Calculated properties

When titanium sulfide (TiS) (space group P6₃/mmc) is calculated with PET-OMAD-S (machine-learned potential), the volume is 14 Å³ per atom. When it is measured, the volume is 15.18 Å³/atom (diffraction).